Calculated properties

In6Ag3Ba2 (P-62m, hexagonal) was studied in PET-OMAD-S (machine-learned potential), where its average volume per atom equals 27 Å3/atom.
wurtzite AlP was studied in PBEsol, where its average volume per atom equals 20 Å3/atom.
C15 Cr2Ti was studied in r2SCAN, where its average volume per atom equals 13 Å3/atom. As measured, Cr2Ti (P63/mmc) has a volume of 14.05 Å³/atom (diffraction).
Within PET-OMAD-S (machine-learned potential), TlLiSe2 (I-42d, tetragonal) is found to have an average volume per atom of 27 Å3/atom.
Within r²SCAN+D3(BJ), CuLi3Cl4 (R3m, rhombohedral) is found to have an average volume per atom of 20 Å3/atom.
Within PET-OMat-S (machine-learned potential), TiV2Ir (F-43m) is found to have an average volume per atom of 14 Å3/atom.
SnCu3Pt4 (I4/mmm, tetragonal) was studied in r2SCAN, where its average volume per atom equals 14 Å3/atom.
CdSiSbAs (I212121) was studied in r2SCAN, where its average volume per atom equals 27 Å3/atom.
MoNbS3Se (P1, triclinic) was studied in rev-vdW-DF2, where its average volume per atom equals 19 Å3/atom.
Ni4TiP2 (P42/mnm, tetragonal) was studied in PBEsol, where its average volume per atom equals 11 Å3/atom.
ordered Ba0.25Sr0.75RhCoSn2 (I4mm, tetragonal) was studied in HSE06, where its average volume per atom equals 21 Å3/atom.
HfMg2O4 (C2/m, monoclinic) was studied in MACE-MPA-0 (machine-learned potential), where its average volume per atom equals 13 Å3/atom.
Within PBEsol, Ta2TiSi2 (P4/mbm, tetragonal) is found to have an average volume per atom of 15 Å3/atom.
Within LDA, Ga4As3Bi (P-43m, cubic) is found to have an average volume per atom of 25 Å3/atom.
Within r2SCAN, ordered ZrMo0.5W1.5O8 (P1, triclinic) is found to have an average volume per atom of 13 Å3/atom.
Within PET-OMat-S+D3(BJ) (machine-learned potential), CdSrAsI (R-3m, rhombohedral) is found to have an average volume per atom of 32 Å3/atom.
Within PET-MAD-S 1.6 (machine-learned potential), Cu6BiAsS8 (F-43m) is found to have an average volume per atom of 19 Å3/atom.
Within r2SCAN, SnAg4La5 (P4/mmm, tetragonal) is found to have an average volume per atom of 28 Å3/atom.
PdCo4 (R-3m, rhombohedral) was studied in SevenNet-l3i5 (machine-learned potential), where its average volume per atom equals 12 Å3/atom.
Within PET-OMat-S (machine-learned potential), Pd3Pt2Fe4 (C2/m, monoclinic) is found to have an average volume per atom of 14 Å3/atom.
Zr3Ta3SiGe2 (P-6) was studied in r²SCAN+SOC, where its average volume per atom equals 18 Å3/atom.
Within MACE-MPA-0 (machine-learned potential), Fe2Ce2O3S2 (I4/mmm, tetragonal) is found to have an average volume per atom of 16 Å3/atom.
HfS2 (R-3m, rhombohedral) was studied in r²SCAN+rVV10, where its average volume per atom equals 23 Å3/atom.
HfZr3N (Pm-3m) was studied in PBEsol, where its average volume per atom equals 18 Å3/atom.